First-principles data

## MgO: MgO with 1 B, 1 C and 1 H added, and 1 O removed, in charge state +2, structure e5d638
r2SCAN results
energy difference ΔE with respect to the starting configuration: -2.38 eV

## rhombohedral Nd2MgTiO6 (space group R-3, no. 148)
r2SCAN results
ρ_calc: 6.42 g/cm³
energy relative to competing phases: 23 meV/atom

## magnesium-doped c-GaN grown at 1250 °C (anion share 1) with a doping level of 10^17 cm⁻³
HSE (33% exact exchange) results
acceptor ionization energy: 0.351 eV

## rhombohedral LiAlO2 (space group R-3m, no. 166)
an optimally tuned hybrid (PBE-based) results
calculated lowest direct band gap minus fundamental band gap from the optimally tuned hybrid: 0.00 eV
optimally tuned short-range exact-exchange fraction: 36.4 %
position variance ⟨r²⟩ − ⟨r⟩² of the tuning Wannier function: 0.86 Å²

## monoclinic AgTa3O8 (space group C2/c, no. 15), N replacing O
r2SCAN, against HSE06's band edges results
donor level below the CBM: 3.20 eV
acceptor transition level of the dopant relative to the valence-band maximum: 1.10 eV
min(E_T − E_V, E_C − E_T) for the deepest defect level: 1.10 eV

## WS2 with 25% MoS2, doped with 10^20.62 cm⁻³ Nb, grown at 800 °C with anion share 1 and 10^−4 bar of hydrogen, annealed at 675 °C
r2SCAN results
remark: hydrogen from H2 or its compound with the anion, whichever gives it the lower chemical potential; an upper limit
log10(compensating charge concentration [cm^-3]): 12

## zircon-type ScPO4 (space group I41/amd, no. 141)
an optimally tuned hybrid results
calculated energy gap: 8.17 eV
lab value: band gap 7.2 eV

## orthorhombic Li2CuI3 (space group Imm2, no. 44), interstitial H
r2SCAN+rVV10, against HSE06's band edges results
donor level below the CBM: 3.03 eV
H_i acceptor level above the VBM: 1.21 eV
min(E_T − E_V, E_C − E_T) for the deepest defect level: 1.21 eV